Formula	Space group	Case	Method	Remark	Result	experiment
BeCu2SnSe2S2	C2	-	DD-RSH-CAM	-	calculated band gap 1.88 eV	-
Li2BeSiTe4	I-4	-	HISS	-	elastic stiffness c13 30.13 GPa; elastic stiffness c33 48.05 GPa; elastic stiffness c44 26.45 GPa; Hill-averaged Poisson ratio 0.286; polycrystalline longitudinal sound velocity 3.685 km/s; shear sound speed (polycrystalline) 2.018 km/s	-
B1 lithium hydride	-	-	GGA-PBEsol	-	Hill-averaged Poisson ratio 0.070; polycrystalline longitudinal sound velocity 10.80 km/s; shear sound speed (polycrystalline) 7.340 km/s; elastic Debye temperature θ_D 1199 K	Poisson's ratio = 0.106 (isotropic average of measured elastic constants), longitudinal speed of sound = 10.67 km/s (polycrystal, 298 K, 6Li isotope, ultrasound), transverse speed of sound = 6.83 km/s (polycrystal, 298 K, 7Li isotope, Voigt average of single-crystal constants, ultrasound), Debye temperature = 1083 K (300 K, from elastic constants, from ultrasonic elastic constants)
CsVN2 (cesium vanadium nitride)	Fd-3m	-	HSE06	-	mass per unit volume 4.971 g/cc; average nearest-neighbour interatomic distance 2.201 angstrom; a 8.272 angstrom; average distance between Cs and its 20 nearest neighbours 3.491 angstrom	-
CaMn2P2 (calcium manganese phosphide)	P-3m1	uniaxial strain ∥ [0001]: +1.5%	r²SCAN	-	a 3.873 angstrom; lattice parameter c 6.910 angstrom; mass per unit volume 3.921 g/cc; average nearest-neighbour interatomic distance 2.472 angstrom; shortest bond length from Mn to its first coordination sphere 2.356 angstrom; longest Mn–neighbour distance in the first coordination sphere 2.358 angstrom	unstrained CaMn2P2 (P-3m1): a = 4.096, c = 6.848 Å (X-ray diffraction)
KAu2SbSe4	I-42m	at the lattice parameters of KAg2SbSe4	GGA-PBEsol	-	mean density of states in a window of roughly ±0.2 eV centred on E_F 0.359 states/eV per atom	-
CaPb2Br2Cl4	Cm	-	LDA	doubtful: it includes the strain energy of another functional's geometry	heat of formation -1.67 eV per atom	-
Cs2YbCl4 (cesium ytterbium chloride)	I4/mmm	at a pressure of 4.5 GPa	SevenNet-0 (machine-learned potential)	-	atomic volume 31.0 Å³/atom	-
intermetallic AuZn2	C2/m	-	WC	-	mean density of states in a window of roughly ±0.4 eV centred on E_F 0.240 states/eV per atom	-
ordered In0.4Al0.6Sb	I-4m2	at a pressure of 1 GPa	r²SCAN	without LO-TO splitting	highest Γ-point phonon frequency 332 1/cm	-
In7N2P4As	R3m	uniaxial strain ∥ [11-20]: -0.75%	HSE06	-	calculated band gap 0.21 eV	-
Mg2Zn3CdS2Se4	P1	(100) in-plane biaxial strain of -1.5%	HSE06	without LO-TO splitting	highest Γ-point phonon frequency 357 1/cm	-